Computed values

Calculations on CsPbICl2 in P4/mmm with DFT (PBEsol) yield a volume of 40.2 Å³/atom. With PET-OMat-S (machine-learned potential), we obtain for ordered W₀.₂₅Mo₀.₇₅N in #10 (uniaxial [010] strain of -1%) a volume of 10.0 Å³/atom. Calculations on Fe4SbAs in P4mm with DFT (PBEsol) yield a volume of 13.6 Å³/atom. With optB86b-vdW, we obtain for Nb a volume of 18.0 Å³/atom. In the lab, Nb (Im-3m) shows a volume of 17.98 Å³/atom (diffraction). With DFT (r2SCAN), we obtain for PdNi₆Cu₂Sn₃ in #164 (P = 6 GPa) a volume of 12.8 Å³/atom. Calculations on HfTiO4 in P-421m with DFT (PBEsol) yield a volume of 11.3 Å³/atom. Calculations on L12 LaPb₃ with DFT (r2SCAN) yield a volume of 30.2 Å³/atom. In the lab, it shows a volume of 30.16 Å³/atom (diffraction). With DFT (PBEsol), we obtain for TaWMo₂N₂ in #11 (uniaxial [100] strain of -3%) a volume of 11.8 Å³/atom.